Compound; Space group; Theory; Average volume per atom [Å³ per atom]; experiment
Sr4V4O11; C2/m; r2SCAN; 13.1; -
GeSbTe3; R3m; optB86b-vdW; 29.9; -
ZrFe3Ge2; Pmmn; r2SCAN; 14.7; -
LaSc2S4; Cmcm; r2SCAN; 21.3; -
Fe3GaGe2; P6/mmm; r2SCAN; 14.5; -
CaGd4ON4; I4/m; r2SCAN; 15.2; -
Pb2Ti3O8; Cm; r2SCAN; 12.2; -
TlY2CuS4; Cmcm; HSE06; 23.1; -
barium perchlorate; Fddd; r2SCAN; 13.9; volume 13.84 Å³/atom (298 K, diffraction)
Ba3In2P4; C2/c; r2SCAN+rVV10; 29.9; -
ordered PtIn0.5Ga0.5; P2_1/m; r2SCAN; 18.3; -
Ag3In2; P-3m1; r2SCAN; 21.1; -